Calculated properties

compound & space group & case & functional & remark & result & observed \\
\hline
rhombohedral Ag₂TaNbO₆ & R3 & -1% equibiaxial strain in (0001) & HSE06@PBE & - & calculated VBM–CBM gap 3.5 eV & - \\
cubic Hf₃TiN₄ & Pm3̄m & - & GGA-PBE & - & D(E) averaged from about 0.2 eV below to about 0.2 eV above EF 0.385 states/eV per atom & - \\
orthorhombic CoCu & Cmmm & - & GGA-PBEsol & - & cell parameter a 2.588 Å; b 4.046 Å; unit-cell edge length c 4.183 Å; crystallographic density Dx 9.287 g/cm^3; mean nearest-neighbour distance 2.402 Å & - \\
α-lithium ferrophosphate & - & -3% biaxial strain parallel to (001), zero out-of-plane strain & r²SCAN & not the ground state & largest on-site spin moment 3.647 μ_B & unstrained LiFePO4 (olivine, Pnma): ordered moment = 3.8 μB (for Fe, neutron diffraction) \\
tetragonal SiGe & I4̄m2 & - & rVV10 & doubtful: it includes the strain energy of another functional's geometry & enthalpy of formation 0.4 eV/atom & - \\
aluminum arsenide & - & +0.5% equibiaxial strain in (001) & CHGNet 0.3.0 (machine-learned potential) & - & total energy per atom referenced to zero strain 0.005 meV atom⁻¹; average of the two in-plane principal stresses (tension taken as positive) 0.087 GPa & - \\
rhombohedral Mg₂Cu₃Ag & R3̄m & - & GGA-PBE & - & cell volume per atom 16 Å³ per atom & - \\
monoclinic silicon dioxide & C2/m & - & GGA-PBEsol & - & calculated minimum direct band gap 5.757 eV & SiO2 (P42/mnm): optical gap = 8.75 eV (single crystal, 290 K, optical absorption threshold) \\
cubic Na₃CuBr₄ & P4̄3m & - & GGA-PBE & - & modulus of rigidity (Hill average) 3.55 GPa; Hill-averaged Young's modulus 9.99 GPa; elastic stiffness c11 20.87 GPa; elastic stiffness c12 16.57 GPa; elastic stiffness c44 4.97 GPa & - \\
orthorhombic arsenic pentaselenide & Fdd2 & - & rev-vdW-DF2 & doubtful: it relaxed to a cell whose proportions differ from the given one's by over 8% & harmonic mean of the directional hole effective masses 0.879 m₀; modulus of rigidity (Hill average) 3.00 GPa; Hill-averaged Young's modulus 8.01 GPa; νH 0.334; polycrystalline longitudinal sound velocity 1.669 km/s & - \\
tetragonal RbMnTe₂ & I4̄m2 & +3% equibiaxial strain in (001) & r²SCAN & - & net spin moment 1.0 Bohr magnetons per atom & - \\
CuNiSeTe & R3m & at 8 GPa & GGA-PBEsol & - & cell parameter a 3.584 Å; unit-cell edge length c 17.25 Å; crystallographic density Dx 8.533 g/cm^3; mean nearest-neighbour distance 2.461 Å; shortest center-to-vertex distance in the Se coordination polyhedron 2.413 Å; maximum first-shell Se–neighbour separation r_max 2.479 Å & - \\
trigonal MgBeO₂ & P3m1 & - & DFT-LDA & - & bulk modulus B 156 GPa & - \\
tetragonal Cd₅Se₂Te₃ & I4̄m2 & sheared by +2.4% between the [110] and [001] axes & RPBE & - & calculated minimum direct band gap 0.679 eV & - \\
trigonal Al₂NP & P3m1 & - & GGA-PBE & - & cell volume per atom 15 Å³ per atom & - \\
C14 HfCr₂ & - & - & r²SCAN & - & enthalpy of formation 0.1 eV/atom & - \\
monoclinic MgCdZnO₃ & Cm & +1% equibiaxial strain in (001) & r²SCAN & - & effective mass of electrons 0.23 m₀ & - \\
orthorhombic TiNbGa₂ & Pmmm & -1.5% equibiaxial strain in (001) & GGA-PBE & - & D(E) averaged from about 0.2 eV below to about 0.2 eV above EF 0.504 states/eV per atom; Fermi velocity averaged over the Fermi surface 4.746 10⁵ m/s; total energy per atom referenced to zero strain 5.666 meV atom⁻¹; average of the two in-plane principal stresses (tension taken as positive) -3.965 GPa & - \\
tetragonal PbCaSn₂O₆ & P4/mmm & - & SevenNet-l3i5 (machine-learned potential) & without LO-TO splitting & ω_max(Γ) 746 cm-1 & - \\
cubic tin(IV) nitride & I4̄3d & - & HSE06@PBE & - & calculated VBM–CBM gap 0.6 eV & Sn3N4 (γ, spinel, Fd-3m): band gap = 1.55 eV \\
NaSi2 & P4132 & - & GGA-PBEsol & - & softest optical mode frequency at q = 0 (negative if unstable) 63.58 cm-1 & - \\
monoclinic Sn₄S₃Se₅ & Cm & - & rev-vdW-DF2 & doubtful & effective mass of electrons 0.31 m₀ & - \\
beta-indium monoselenide & P6₃/mmc & - & vdW-DF-cx & without LO-TO splitting & ω_max(Γ) 228 cm-1 & highest zone-centre phonon = 227 cm⁻¹ (micro-Raman at room temperature) \\
half-Heusler yttrium platinum bismuthide & - & - & GGA-PBE & - & softest optical mode frequency at q = 0 (negative if unstable) 108.0 cm-1 & - \\
trigonal Ge₃C & P3m1 & pressure: 4 GPa & DFT-LDA & - & ΔV/V -3.753 % & - \\
tetragonal Li₄PH & I4₁/a & - & GGA-PBE & - & harmonic mean of the directional hole effective masses 1.316 m₀ & - \\
trigonal Hf₂Zr₄CS₅ & P3m1 & - & GGA-PBEsol & - & enthalpy of formation -1.4 eV/atom & - \\
orthorhombic In₃PAs₂ & Imm2 & - & SevenNet-0 (machine-learned potential) & - & θD from the mean sound velocity 213.4 K & - \\
monoclinic HfGeSi₄N₈ & Pm & -2.4% equibiaxial strain in (001) & GGA-PBEsol & - & cell parameter a 7.615 Å; b 2.943 Å; unit-cell edge length c 7.845 Å; crystallographic density Dx 4.986 g/cm^3; mean nearest-neighbour distance 1.750 Å; shortest center-to-vertex distance in the Hf coordination polyhedron 1.942 Å & - \\
cubic TiRu & Pm3̄m & at the lattice parameters of VRu & DFT-LDA & - & D(E) averaged from about 0.2 eV below to about 0.2 eV above EF 0.264 states/eV per atom; Fermi velocity averaged over the Fermi surface 7.596 10⁵ m/s & - \\
Ta₂V₂Se₃STe₄ & - & 2D slab & GGA-PBEsol & - & WF 5.1 eV & - \\
Na2Bi2O3Se & Imm2 & - & GGA-PBE & - & effective mass of electrons 0.61 m₀ & - \\